1. Sn2HfTiO6 (I4mm): GGA-PBEsol V/N 13.2 A^3/atom
2. W4MoN5 (P-6m2): PET-OMAD-S (machine-learned potential) V/N 10.1 A^3/atom
3. WMoS2Se2 (Cm), -0.5% equibiaxial strain in (100): GFN1-xTB (tight binding) V/N 18.0 A^3/atom
4. SnSi7 (Amm2), -1% equibiaxial strain in (001): GGA-PBEsol V/N 21.4 A^3/atom
5. perovskite gadolinium manganite: PBE+U V/N 12.1 A^3/atom; vs observed: volume = 11.59 Å³/atom (diffraction)
6. RbMgHBr2 (Pmmm): GGA-PBEsol V/N 23.9 A^3/atom
7. anatase TiO2 (I41/amd): PET-OMAD-S (machine-learned potential) V/N 11.3 A^3/atom; vs observed: volume = 11.17 Å³/atom (diffraction)
8. ZnTiO3 (Pm-3m), at 8 GPa: GGA-PBEsol V/N 10.6 A^3/atom
9. In2Ga3AlN6 (P3m1): r²SCAN V/N 12.6 A^3/atom
10. TiMnGa2 (Cmmm): GGA-PBEsol V/N 14.0 A^3/atom
11. MnFeCo6 (P4/mmm): PET-OMat-S (machine-learned potential) V/N 11.0 A^3/atom
12. Mg2SnSe3 (P-3m1): GGA-PBE V/N 23.4 A^3/atom
13. W4S7Se (Pm): GFN1-xTB (tight binding) V/N 17.3 A^3/atom
14. Ba3HfPb2O9 (P4/mmm): r²SCAN V/N 15.3 A^3/atom
15. In3PAs2 (P3m1): GGA-PBE V/N 28.4 A^3/atom
16. CsCl-type TiRu: GGA-PBE V/N 14.6 A^3/atom; vs observed: volume = 14.42 Å³/atom (diffraction)
17. Fe5Co3 (Cmmm), +1.5% equibiaxial strain in (001): GGA-PBE V/N 11.7 A^3/atom
18. NaYO2 (sodium yttrium oxide) (R-3m): GGA-PBEsol V/N 13.6 A^3/atom; vs observed: NaYO2 (C2/c): volume = 13.62 Å³/atom (diffraction)
19. AlB2As3 (P-6m2), pressure: 2 GPa: LDA V/N 16.5 A^3/atom
20. HgCl (I4/mmm), +2% biaxial strain in the (100) plane: r2SCAN+D3(BJ) V/N 27.3 A^3/atom; vs observed: unstrained HgCl (I4/mmm): volume = 27.35 Å³/atom (diffraction)
21. face-centered cubic lead: SevenNet-0 (machine-learned potential) V/N 32.0 A^3/atom; vs observed: volume = 30.33 Å³/atom (diffraction)
22. CaF2-type PtGa2: PW91 V/N 18.2 A^3/atom; vs observed: volume = 17.21 Å³/atom (diffraction)
23. rock-salt HfC (Fm-3m), -2% biaxial strain in the (001) plane: GGA-PBE V/N 12.2 A^3/atom
24. HfSnS3Se (Cm), +2% equibiaxial strain in (001): rev-vdW-DF2 V/N 24.2 A^3/atom